cubic BaFeO3 (#221)
functional: r2SCAN
formation energy: -2.2 eV/atom

Zn2Co3Se5 (#119)
functional: r2SCAN
formation energy: -0.5 eV/atom

SrZn(CO3)2 (#122)
functional: r2SCAN
formation energy: -1.9 eV/atom

Mn6NiGaSn (#156)
functional: r2SCAN
formation energy: -0.1 eV/atom

CrVO3 (#160)
functional: r2SCAN+U
formation energy: -2.3 eV/atom

Ac2Co15Br2 (#147)
functional: r2SCAN
formation energy: -0.3 eV/atom

MnFeCo2 (#225)
functional: r2SCAN
formation energy: -0.2 eV/atom

Fe3AlO6 (#155)
functional: r2SCAN+U
formation energy: -2.1 eV/atom

Pr2CBr (#194)
functional: r2SCAN
formation energy: -1.1 eV/atom

Mn2Fe9Co9 (#123)
functional: r2SCAN
formation energy: -0.2 eV/atom

Mn4AsCl5 (#141)
functional: r2SCAN+U
formation energy: -1.2 eV/atom

BaCoS2 (#59)
functional: r2SCAN
formation energy: -1.4 eV/atom

MnCo4Be (#129)
functional: r2SCAN
formation energy: -0.1 eV/atom

CsFe2AsSe (I4mm)
functional: r2SCAN
formation energy: -0.6 eV/atom

Cr3MoO6 (#148)
functional: r2SCAN+U
formation energy: -2.3 eV/atom

scacchite (MnCl2) (R-3m)
functional: r2SCAN+U+rVV10
formation energy: -1.6 eV/atom
measured: formation enthalpy -481.4 kJ/mol (298 K, quoted from the National Bureau of Standards tables)

YZnAsO (#186)
functional: r2SCAN
formation energy: -1.9 eV/atom

MnNiAs (F-43m)
functional: r2SCAN
formation energy: -0.4 eV/atom

Sc2CBr (#194)
functional: r2SCAN
formation energy: -1.1 eV/atom

CuNi3O4 (Pm-3m)
functional: r2SCAN
formation energy: -1.0 eV/atom

Zn2NiCo2Se5 (P-4m2)
functional: r2SCAN
formation energy: -0.5 eV/atom